Formula & Symmetry & System & Theory & Atomic volume [Å^3/atom] & experiment \\
\hline
PbSnTe2 & P4/mmm & -0.75% uniaxial strain along [100] & PET-MAD-S 1.6 (machine-learned potential) & 33.8 & - \\
ScGaAlN$_{3}$ & I4mm & - & CHGNet 0.3.0+D3(BJ) (machine-learned potential) & 9.7 & - \\
SnSi$_{2}$CGe$_{2}$ & Imm2 & -1% biaxial strain in the (001) plane & DFT (PBEsol) & 18.8 & - \\
GeHfO$_{4}$ & P6$_{3}$mc & - & DFT (PBEsol) & 25.3 & GeHfO4 (I41/a): volume = 10.34 Å³/atom (diffraction) \\
tetragonal BaNi2As2 & I4/mmm & - & DFT (PBE) & 20.5 & - \\
ordered Sn$_{0.1}$Si$_{0.4}$Ge$_{0.5}$ & I$\bar{4}$m2 & - & DFT (PBEsol) & 22.5 & - \\
trilithium bismuthide (Li$_{3}$Bi) & P6$_{3}$/mmc & - & DFT (PBEsol) & 20.5 & - \\
tungsten(IV) oxide (WO$_{2}$) & P2$_{1}$/c & - & DFT-LDA & 9.7 & volume = 11.09 Å³/atom (diffraction) \\